DFT results

crystal & symmetry & case & lab value & method & remark & result \\
\hline
In2Ga2AlAs4P & Cm & - & - & PBEsol & - & harmonic average of the effective mass of holes over crystal directions 0.085 m₀; arithmetic mean of the Voigt and Reuss shear moduli 35.97 GPa; E$_{VRH}$ 91.32 GPa; highest Γ-point phonon frequency of the simulation cell 348.6 cm⁻¹; mixing energy relative to In$_2$Ga$_2$AlP$_5$ and In$_2$Ga$_2$AlAs$_5$ in the Imm2 structure 7.175 meV/atom; ν (Hill average) 0.269 \\
tetragonal AlC$_2$Hf$_2$InSc$_4$ & No. 139 & - & - & PBEsol & - & formation energy per atom -0.65 eV atom⁻¹ \\
hexagonal LaO$_3$Sc & No. 187 & - & LaO3Sc (Pnma): volume 13.31 Å³/atom (diffraction) & WC & - & cell volume per atom 18.3 Å³/atom \\
monoclinic F$_8$SrY$_2$ & No. 12 & - & - & r²SCAN & - & formation energy per atom -4.42 eV atom⁻¹ \\
tetragonal BKLi$_2$P$_2$ & No. 139 & - & - & r²SCAN & - & calculated energy band gap 1.89 eV \\
tetragonal Co$_2$Ga$_3$Mn & No. 123 & (110)-plane biaxial strain: -3.6% & - & r²SCAN & - & cell volume per atom 11.8 Å³/atom \\
hexagonal Au$_2$Nb & No. 191 & under 12 GPa pressure & Au2Nb (P6/mmm) at ambient pressure: volume 16.69 Å³/atom (diffraction) & PBEsol & - & cell volume per atom 16.0 Å³/atom \\
tetragonal In$_4$N$_5$Sc & No. 119 & - & - & PBEsol & doubtful: the gap is so narrow that the bands may be inverted & m$_e$* 0.07 m₀ \\
cubic FeLa$_3$O & No. 221 & - & - & LDA+U & doubtful & cell volume per atom 23.7 Å³/atom \\
triclinic Ag$_3$AuPdSn & No. 1 & - & - & PET-OMat-S (machine-learned potential) & - & bulk modulus K 97 GPa \\
trigonal Mo$_2$S$_3$Se$_3$Ti & No. 156 & - & - & rVV10 & - & cell volume per atom 20.1 Å³/atom \\
Ge13C & I-4m2 & +2% biaxial strain in the (001) plane, other dimensions held & - & r²SCAN & - & near-Fermi-level density of states (DOS, window half-width ≈ 0.4 eV) 0.084 states/eV per atom; energy relative to the unstrained structure 9.227 meV/atom; mean biaxial stress (tension positive) 3.334 GPa \\